formula & space group & case & method & remark & result & observed \\
\hline
(11$\bar{2}$0)-oriented calcium ruthenium trioxide surface & R$\bar{3}$c & 8.2 Å film & DFT-HSE06 & doubtful & E$_{vac}$ − E$_{CBM}$ 4.24 eV & - \\
(010)-oriented Ag$_3$GaAl$_2$ surface & Pmmn & 17.5 Å film & DFT-r2SCAN & doubtful & DOS within ~0.2 eV of E$_F$ 0.227 states/eV per atom & - \\
CsCaHClF & Pmmm & - & DFT-HSE06 & - & mean atomic volume 24.4 Å^3/atom & - \\
USb & Fm-3m & - & PET-OMat-S (machine-learned potential) & - & mean atomic volume 30.1 Å^3/atom & volume 29.66 Å³/atom (diffraction) \\